First-principles data

Within r²SCAN, Tl$_4$CdPt$_3$Cs$_2$ (#166) is found to have a theoretical density of 9.74 g/cm³, an energy relative to competing phases of -32 meV per atom, an atomisation energy per atom of 3.07 eV per atom and a Fermi-level density of states of 0.27 per eV per atom.

Within r²SCAN, ZrK$_2$Br$_2$Cl$_4$ (#128) is found to have an optical dielectric constant calculated with r2SCAN of 3.08.

Within r²SCAN, hole-doped F/Si$_6$/CH₃ (strain ε = +1.5%, p = 1.7×10¹³ cm⁻²) is found to have a Stark shift of E$_g$ of -58 meV.

Within PBEsol, Si: silicon with 1 B and 1 F added, and 3 Si removed, in charge state −1, structure cf848e is found to have an E$_{rel}$ (start = 0) of -0.56 eV.

Within r²SCAN, GaRhLa$_2$ (#38) is found to have a magnetic moment of 0.00 μB per atom.

Within r²SCAN+rVV10, NbCsO$_3$ (#139) is found to have an average volume per atom of 19.5 Å^3/atom. Experiment gives NbCsO3 (P21/c) a volume of 18.67 Å³/atom (diffraction).

tetragonal Pt3GdGe (P4mm, tetragonal) was studied in r²SCAN, where its magnetic moment equals 0.00 μB per atom.

Within r²SCAN+rVV10, HgKSbS$_3$ (#14) is found to have a computed electronic band gap of 1.53 eV.